Simulation summary

rhombohedral LaPaO4 in #166 by r2SCAN+rVV10 => heat of formation -4.06 eV atom⁻¹
rhombohedral ThGeWO7 in #160 by r2SCAN => atomic volume 24.2 Å³/atom
RuIrBeO in P3m1 by time-dependent r2SCAN => energy loss at the strongest EEL peak by time-dependent density functional theory 30.9 eV
tetragonal Ca2As in #139 by PBE => D_calc 3.11 g/cm3, decomposition energy ΔE_d (compound minus competing phases) 43 meV per atom, cohesive energy 3.21 eV atom⁻¹, D(E_F) 0.29 per eV per atom
LiAlSi2O6 in P43, temperature: 300 by r2SCAN => maximum directional lattice thermal conductivity at 300 K from the Boltzmann transport equation with r2SCAN 2.18 W/mK, isotopically pure average lattice thermal conductivity at 300 K (r2SCAN, BTE) 2.19 W/mK, four-phonon (4ph) share of scattering among the phonons responsible for heat transport at 300 K from the Peierls–Boltzmann equation in r2SCAN 30 %, Λ_50 at 300 K (phonon BTE, r2SCAN) 2.5 nm
gamma-InSe in #160 by r2SCAN+rVV10 with independent particles and r2SCAN+rVV10's gap => high-frequency dielectric constant ε_∞ in the independent-particle approximation 8.13, polarization anisotropy of the absorption onset 1.19 eV; vs lab value: electronic permittivity = 7 (layered, along c, reflectivity)
CaBiHg2F7 in P1 by HSE06, on the structure from r2SCAN => optical dielectric constant ε_∞ calculated with HSE06 2.93
trigonal Zr2NbCN2 in #156, wavelength: 800, thickness: 10 by PBEsol => a* -4, b* value 53, chroma 53, solar absorptance of a flat surface 28 %, daylight transmittance at a film thickness of 10 nm 63 %, photon-energy span of the hyperbolic band 0.00 eV